First-principles data

ordered GaP0.8Sb0.2 [Cm] by DFT-LDA → volume per atom 21.1 Å3/atom
diamond (carbon), [111] axis strained uniaxially by -1.2% by SCC-DFTB (tight binding) → volume per atom 5.6 Å3/atom; vs measured: unstrained C (Fd-3m): volume 5.67 Å³/atom (313 K, diffraction)
HfMo3S7Te [P3m1] by DFT-LDA → near-Fermi-level density of states (DOS, window half-width ≈ 0.4 eV) 0.163 states/eV per atom
gadolinium pyrosilicate [C2/m], +1.5% biaxial strain parallel to (100), zero out-of-plane strain by MACE-MPA-0 (machine-learned potential) → lowest q = 0 optical phonon frequency ν_opt (minus sign if imaginary) 75.05 cm^-1
Al2Ga2N3As [Pmm2] by r2SCAN meta-GGA → lowest q = 0 optical phonon frequency ν_opt (minus sign if imaginary) 100.3 cm^-1
ordered Hg0.5Mg0.5Se [Pmc21] by DFT (PBEsol) → formation energy per atom -0.70 eV atom⁻¹
ordered MgSe0.5Te0.5 [I-42d], biaxial ε_∥ = +1.2%, (001) plane by HSE06+BSE → 589 nm refractive index with excitonic contributions included 2.579
Ir6Hf3Mg2Li [Immm] by r2SCAN meta-GGA → volume per atom 15.7 Å3/atom
SnGe6C [R3m] by r2SCAN meta-GGA → mass per unit volume 5.569 g/cm3, average nearest-neighbour interatomic distance 2.302 Å, unit-cell parameter a 3.901 Å, unit-cell edge length c 38.45 Å, C-site bond length averaged over the 4 nearest neighbours 2.261 Å
CuCaF6 [R-3], +1.6% biaxial strain parallel to (0001), zero out-of-plane strain by SevenNet-l3i5 (machine-learned potential) (remark: without LO-TO splitting) → top zone-centre optical mode 476 cm^-1
gadolinium tantalate [P2/c], biaxial ε_∥ = +2%, (001) plane by DFT (PBEsol) → volume per atom 12.8 Å3/atom; vs measured: unstrained GdTaO4 (P2/c): volume 12.61 Å³/atom (diffraction)
Zn3MgSe2Te2 [P3m1] by DFT-LDA → CBM effective mass 0.08 m_0
KScTe2 [P63/mmc] by DFT (PBEsol) (remark: without LO-TO splitting) → top zone-centre optical mode 247 cm^-1
CdBe5Te6 [P31m] by PET-OMat-S (machine-learned potential) → formation energy per atom -0.37 eV atom⁻¹
BeMgSn2P4 [I-42m], on the lattice of BeMgSn2As4 by DFT (PBEsol) → lowest q = 0 optical phonon frequency ν_opt (minus sign if imaginary) 89.07 cm^-1
GaAl3Si2O10 [Pnn2] by HSE06 hybrid DFT → calculated band-gap energy 6.41 eV
HgZnSi2Bi4 [I-4] by r2SCAN meta-GGA (remark: without LO-TO splitting) → top zone-centre optical mode 300 cm^-1
Sn2S2SeTe [P3m1], -1% uniaxial strain along [1-100] by vdW-DF-cx → calculated band-gap energy 0.00 eV
Na2Pt2P2SO7 [Cm] by DFT (PBEsol) (remark: doubtful) → hole effective mass (harmonic mean over directions) 3.654 m_0
Cu2AgPS4 [I-42m] by optPBE-vdW → volume per atom 19.2 Å3/atom
ZnHg3SeTe3 [Pmm2], +2.4% biaxial strain parallel to (001), zero out-of-plane strain by HISS → calculated E_g^dir 0.540 eV, total energy per atom referenced to zero strain 11.55 meV per atom, avg. in-plane stress (+ = tension) 2.337 GPa
FeLaF6 [Fm-3m], biaxial ε_∥ = +0.8%, (110) plane by HSE06 hybrid DFT → calculated band-gap energy 5.19 eV
PtSn2Hf2S10 [P-3m1] by rVV10 → hole effective mass (harmonic mean over directions) 1.575 m_0, G_Hill 24.77 GPa, modulus of elasticity (Hill average) 61.74 GPa, single-crystal elastic constant C11 137.7 GPa, single-crystal elastic constant C12 33.88 GPa
wurtzite boron phosphide [P63mc], [0001] axis strained uniaxially by +0.8% by r2SCAN meta-GGA → total energy per atom referenced to zero strain 1.037 meV per atom, tension-positive uniaxial stress 3.739 GPa